PrP (Fm-3m): theory against experiment

Density. Calculations give 5.44 g/cm³ with r2SCAN+rVV10, 5.63 g/cm³ with DFT-PBEsol and 5.42 g/cm³ with DFT-PBE. Measurements give 5.72 g/cm³ and 5.636 g/cm³ (X-ray).

Lattice constant a. Calculations give 5.858 Å with DFT-PBE. Measurements give 5.87 Å (NaCl type, 298 K), 5.872 Å (NaCl type) and 5.86 Å (NaCl type, structure type probable).

Bulk modulus. Calculations give 62.52 GPa with DFT-PBE, 82.2 GPa with r2SCAN+rVV10 and 75.4 GPa with MACE-MPA-0 (machine-learned potential). Experiment gives 74 GPa (powder, high-pressure synchrotron X-ray diffraction).